Simulation summary

crystal; space group; case; measured; method; cell volume per atom [Å³/atom]
Cs2GeF2Cl4; I4/mmm; P = 1 GPa; -; r2SCAN+D3(BJ); 25.8
Li4OBr2; I4/mmm; -; -; PET-MAD-S 1.6 (machine-learned potential); 15.1
In2Ga4AlP7; Imm2; +1% uniaxial strain along [100]; -; DFT (PBEsol); 21.7
BaCuZnGa2; I-4m2; -; -; DFT (PBEsol); 20.5
Mg5ZnTe6; P-31m; +1% uniaxial deformation along [0001]; -; SG4; 25.2
Ti2Ge; I4/mmm; -; -; rVV10; 16.3
B2NP; P-4m2; +2% uniaxial strain along [001]; -; DFT (PBEsol); 8.7
NiSnSb; F-43m; -; -; BLYP; 22.9
Zn2Y2Cu2As3P; Cm; -; -; HSE06 hybrid DFT; 19.3
MgHgTe2; Pmn21; -; -; HSE06 hybrid DFT; 34.5
chalcopyrite copper gallium diselenide; -; (110)-plane biaxial strain: +0.75%; unstrained CuGaSe2 (I-42d): volume = 21.76 Å³/atom (293 K, diffraction); PET-OMat-S+D3(BJ) (machine-learned potential); 21.9
Hf2SnSiO8; Cmm2; -; -; PET-OMat-S (machine-learned potential); 11.4